{"compound": "In5P2AsNSb", "space_group": "Cm", "method": "PET-OMat-S (machine-learned potential)", "volume [Å³/atom]": 26.2}
{"compound": "Ba4PoTe3", "space_group": "Pm-3m", "system": "+2.4% (001) biaxial strain", "method": "PBEsol", "volume [Å³/atom]": 44.3}
{"compound": "Zn6S5Se", "space_group": "C222", "method": "r2SCAN", "volume [Å³/atom]": 20.1}
{"compound": "Cu3V", "space_group": "Pm-3m", "method": "PBEsol", "volume [Å³/atom]": 12.3}
{"compound": "ordered In0.375Ga0.625Sb", "space_group": "R3m", "method": "PET-OMAD-S (machine-learned potential)", "volume [Å³/atom]": 30.8}
{"compound": "BaAl2S4", "space_group": "Cccm", "method": "r2SCAN+D4", "volume [Å³/atom]": 25.4}
{"compound": "SnPb2SiO8", "space_group": "C2/m", "method": "r2SCAN", "volume [Å³/atom]": 11.8}
{"compound": "AsTaO4", "space_group": "Cmc21", "method": "PBEsol", "volume [Å³/atom]": 13.0}
{"compound": "MgBi2O6", "space_group": "P42/mnm", "system": "-1% biaxial strain in the (001) plane", "method": "r2SCAN", "volume [Å³/atom]": 12.6}
{"compound": "CoFeBaP2", "space_group": "I-4m2", "method": "r2SCAN", "volume [Å³/atom]": 17.6}
{"compound": "AlBN2", "space_group": "Pm", "system": "at 5 GPa", "method": "rev-vdW-DF2", "volume [Å³/atom]": 9.0}
{"compound": "In2SeBr2Cl2", "space_group": "Fmmm", "method": "B1WC", "volume [Å³/atom]": 31.1}
{"compound": "MnNaSb", "space_group": "P4/nmm", "system": "uniaxial strain ε = -1.5% along [100]", "method": "r2SCAN", "volume [Å³/atom]": 26.2}
{"compound": "ordered Sn0.5Si0.125Ge0.375", "space_group": "Cm", "system": "uniaxial strain ε = -0.5% along [001]", "method": "GFN1-xTB (tight binding)", "volume [Å³/atom]": 28.1}
{"compound": "BiTl2YS4", "space_group": "P2/m", "method": "LAK", "volume [Å³/atom]": 28.3}
{"compound": "Al4ZnSb4S", "space_group": "R3m", "method": "HSE06", "volume [Å³/atom]": 27.7}
{"compound": "AuLa2LiO2Se2", "space_group": "P-4m2", "method": "LDA", "volume [Å³/atom]": 18.1}
{"compound": "ordered CuS0.5Te0.5", "space_group": "P-4m2", "system": "+1.6% (100) biaxial strain", "method": "r2SCAN-L", "volume [Å³/atom]": 21.2}
{"compound": "Ag2CuC3N3S3", "space_group": "Cm", "method": "SevenNet-0 (machine-learned potential)", "volume [Å³/atom]": 21.3}
{"compound": "Ge2TeS2Se", "space_group": "Cm", "method": "vdW-DF3-opt1", "volume [Å³/atom]": 28.5}
{"compound": "Cu3N", "space_group": "Pm-3m", "system": "+2.25% (001) biaxial strain", "experiment": "unstrained Cu3N (Pm-3m): volume 13.87 Å³/atom (diffraction)", "method": "HISS", "volume [Å³/atom]": 14.3}
{"compound": "Ba2SeH2", "space_group": "P-3m1", "system": "at p = 2 GPa", "method": "LDA", "volume [Å³/atom]": 24.4}
{"compound": "In4NAs3", "space_group": "Pmm2", "method": "PBEsol", "volume [Å³/atom]": 24.4}
{"compound": "K2SeSO8", "space_group": "P1", "method": "r2SCAN", "volume [Å³/atom]": 16.2}
{"compound": "In4Rh3", "space_group": "R-3m", "method": "MACE-MPA-0 (machine-learned potential)", "volume [Å³/atom]": 18.9}
{"compound": "Ir2Ti", "space_group": "Cmmm", "method": "vdW-DF", "volume [Å³/atom]": 15.2}
{"compound": "ordered Sn0.375Ge0.625", "space_group": "P-4m2", "system": "+0.75% (110) biaxial strain", "method": "PET-MAD-S 1.6 (machine-learned potential)", "volume [Å³/atom]": 27.7}
{"compound": "HRhS2", "space_group": "Pmn2_1", "system": "-2% (010) biaxial strain", "method": "HSE06+D3", "volume [Å³/atom]": 15.5}
{"compound": "Mg4HgSeTe4", "space_group": "I-4", "method": "r2SCAN", "volume [Å³/atom]": 32.4}
{"compound": "β-TeO3", "experiment": "volume 11.35 Å³/atom (diffraction)", "method": "PET-OMat-S+D3(BJ) (machine-learned potential)", "volume [Å³/atom]": 11.7}
{"compound": "Mn2CoSn", "space_group": "F-43m", "system": "+2% biaxial strain in the (111) plane", "method": "r2SCAN", "volume [Å³/atom]": 15.3}
{"compound": "HHgCl3", "space_group": "P-1", "method": "PET-MAD-S 1.6+D3(BJ) (machine-learned potential)", "volume [Å³/atom]": 24.7}